Calculated properties

In3Au5S4 (space group C2/m) by MACE-MPA-0 (machine-learned potential) (remark: doubtful: it relaxed to a cell whose proportions differ from the given one's by over 8%) => ΔEf -0.07 eV per atom
double perovskite Ba2ScNbO6 (space group #225) by GGA-PBEsol => elastic Debye temperature θD 553.9 K
Bi2Te3-type In2Te3, +2.4% biaxial strain in the (0001) plane, other dimensions held by LDA => electronic density of states near the Fermi level (within about 0.2 eV) 0.306 states/eV per atom
Y2SiGeO7 (space group #8) by r²SCAN => volume 13.6 Å^3/atom
anatase HfO2 by GGA-PBEsol => low-frequency dielectric constant 12.8; vs observed: HfO2 (phase not stated): static permittivity 25 (gate dielectric)
SrAl2HfO6 (space group I-42m) by SevenNet-0 (machine-learned potential) => softest optical mode frequency at q = 0 (negative if unstable) -220.1 cm⁻¹
SnSiO4 (space group Cmmm), -1% uniaxial strain along [100] by PBE+D3 => volume 10.3 Å^3/atom
ordered Sn0.75Si0.75Ge0.5C (space group #156), at 20 GPa by PET-MAD-S 1.6 (machine-learned potential) => volume 14.2 Å^3/atom
Ba2CrAsO6 (space group #225) by PBE+U => total magnetic moment per atom 0.00 μ_B/atom
zinc-blende GaAs (space group F-43m), +0.8% uniaxial strain along [110] by LDA (remark: without LO-TO splitting) => highest-frequency Γ mode without LO–TO splitting 272 cm⁻¹; vs observed: unstrained GaAs (F-43m): highest zone-centre phonon 269.1 cm⁻¹ (polycrystal, 295 K, micro-Raman)
δ-MoN (space group #186), +1.2% uniaxial strain along [0001] by GGA-PBEsol => lattice parameter a 5.661 Å, lattice parameter c 5.698 Å, theoretical density 9.237 g cm⁻³, mean nearest-neighbor separation 2.140 Å, d_min(N–first shell) 2.124 Å, longest N bond length in the first coordination shell 2.213 Å; vs observed: unstrained MoN (hexagonal): density 9.18 g/cm³ (theoretical density); unstrained MoN (hexagonal, P63mc): a = 5.725, c = 5.608 Å (superstructure cell with doubled axes)
AlAg (space group #12) by GGA-PBE => average distance from the Ag site to its 12 nearest neighbors 2.892 Å
In6P5As (space group #21) by GGA-PBEsol => lattice parameter a 5.910 Å, unit-cell edge length b 17.72 Å, lattice parameter c 5.910 Å, theoretical density 4.930 g cm⁻³, mean nearest-neighbor separation 2.551 Å
scheelite HfGeO4, -1.5% uniaxial strain along [100] by GGA-PBE => energy difference ΔE with respect to the unstrained lattice 2.409 meV/atom, uniaxial stress (tension positive) -4.656 GPa
SnCuO2, two-dimensional (2D) nanosheet by GGA-PBE => lattice parameter a 3.844 Å, mean nearest-neighbor separation 2.031 Å, geometric thickness (center to center of the outermost atoms) 1.542 Å, d_min(O–first shell) 1.956 Å, longest O bond length in the first coordination shell 1.956 Å
Ba2SbTaO6 (space group #225) by PW91 => volume 15.9 Å^3/atom